First-principles data

r2SCAN+rVV10 predicts that NdNiGe3 (space group Cmmm, #65) has an incompressibility of 107 GPa.

r2SCAN gives the (0001) surface of BaSb2O6 (space group P-31m) (remark: may be polar) a surface energy of 2.11 J m⁻².

Experimentally, Al2Si2O5(OH)4 (P1) has a static permittivity of 9.1 (kaolinite, at 50 Hz). r2SCAN+rVV10 gives kaolinite Al2Si2O5(OH)4 a static dielectric constant κ of 5.7.

spin-polarised G₀W₀@HSE06 predicts that TiVO4 (space group P2/c, #13) (start: HSE06) has a HSE06+G0W0 offset of the lowest empty d level above the conduction band minimum of 0.00 eV.

Experiment gives Pb2TiO(SeO3)2ClF (P21) a band gap of 3.34 eV (monoclinic). HSE06 predicts that Pb2TiO(SeO3)2ClF (space group P21, #4) has a calculated energy gap of 3.69 eV.

diffusion Monte Carlo on cohesion (with LDA's fixed nodes, against r2SCAN) gives CaSc2F8 (space group I-42m, #121) a cohesive energy correction ΔE_coh from diffusion quantum Monte Carlo of 0.02 eV per atom.

r2SCAN+rVV10 predicts that Cs3AlTe3 (space group P21/c, #14) has a crystallographic density D_x of 4.33 g/cm^3, a decomposition energy (negative if stable) of -68 meV per atom and a cohesive energy per atom of 3.12 eV per atom.

r2SCAN gives the (11-20) surface of Fe3Al2Ge (space group P-3m1) an electron work function of 4.46 eV.

r2SCAN predicts that Sc6Ni2Si (space group P-62m, #189) has a V/N of 19.4 Å^3/atom.

r2SCAN+rVV10 predicts that thiospinel CuZr2S4 has a crystallographic density D_x of 4.46 g/cm^3, a decomposition energy (negative if stable) of -5 meV per atom, a cohesive energy per atom of 5.61 eV per atom and an electronic density of states at the Fermi level N(E_F) of 0.38 per eV per atom.

When Sr3B2S6 (C2/c) is measured, the volume is 23.05 Å³/atom (diffraction). r2SCAN+rVV10 predicts that Sr3B2S6 (space group C2/c, #15) has a V/N of 23.0 Å^3/atom.

r2SCAN+rVV10 predicts that BiIn2Se4I (001) (space group Pnma, #62) has a surface energy of 0.24 J m⁻².

r2SCAN predicts that Fe3B2 (111) (space group P4/mbm, #127) has a surface energy of 2.89 J m⁻².

derived from the RPA on the volume (on r2SCAN's orbitals) predicts that AuScO2 (space group P63/mmc, #194) has a density (RPA) of 8.202 g/cm^3.

r2SCAN gives CaNbF6 (space group R-3m, #166) a V/N of 18.9 Å^3/atom.

r2SCAN predicts that MnFe4Ga (10-11) (space group P-3m1, #164) has a surface energy of 2.05 J m⁻².

r2SCAN predicts that Ba4SbAsO (space group I4mm) has a rigidity modulus of 20 GPa and a Young's modulus of 51 GPa.

r2SCAN gives Zr4Ir (space group I4/m, #87) a gravimetric H2 uptake in the first step of 0.36 %.

HSE06 gives Ra2CuTeO6 (space group I4/mmm) a site magnetic moment (max.) of 0.76 μB, a μ_0M_s of 0.00 T and an energy change from FM to the most stable non-FM ordering of -20 meV per magnetic atom.

r2SCAN gives α-Sr2VO4 (space group I4/mmm) a rigidity modulus of 78 GPa and a Young's modulus of 200 GPa.

r2SCAN predicts that Cs2CuF6 (space group I4/mmm, #139) (remark: the magnetic order is undecided) has a site magnetic moment (max.) of 0.52 μB, a μ_0M_s of 0.07 T and an energy change from FM to the most stable non-FM ordering of 0.0 meV per magnetic atom.

r2SCAN+rVV10 predicts that NdSb3Te6 (space group R3m, #160) has a V/N of 33.9 Å^3/atom.

Measurements on CaAl2Ge2 (P-3m1) find a volume of 21.68 Å³/atom (293 K, diffraction). r2SCAN gives CaAl2Ge2 (space group P-3m1, #164) a V/N of 21.5 Å^3/atom.

r2SCAN gives ZrCuSn (space group Pnma, #62) an incompressibility of 122 GPa.

diffusion Monte Carlo on cohesion (with LDA's fixed nodes, against r2SCAN+rVV10) predicts that NaB3S5 (space group P1) has a cohesive energy correction ΔE_coh from diffusion quantum Monte Carlo of -0.15 eV per atom.

HSE06 predicts that Mn3Se2S4 (space group Pbca) has a calculated lowest direct bandgap of 1.97 eV.

r2SCAN gives the (203) surface of MgHf2N3 (space group Pnma) an electron work function of 2.06 eV.

r2SCAN+DMFT at 600 K with a fixed double counting gives Fe2P (space group P-62m, #189) a relative DMFT spectral weight of the magnetic ions at the poorer gap edge (taken as 0 for no gap or a gap set by a wide band) of 0.00 % and a DMFT lasting moment m averaged over the Fe sites of 0.64 μB.

r2SCAN+rVV10 predicts that Sb2Te3 (space group Pnma, #62) has a total magnetic moment per atom of 0.00 Bohr magnetons per atom.

r2SCAN gives the (0001) surface of KSnSb (space group P63mc) (remark: may be polar) a surface energy of 0.59 J m⁻².

r2SCAN predicts that Ti5Co (110) (space group Cmcm, #63) (nonmagnetic calculation) has a surface energy of 2.10 J m⁻².

In experiments on Sc2S3 (Fddd), the band gap is 2.8 eV. HSE06 gives Sc2S3 (space group R-3c, #167) a calculated lowest direct bandgap of 2.80 eV.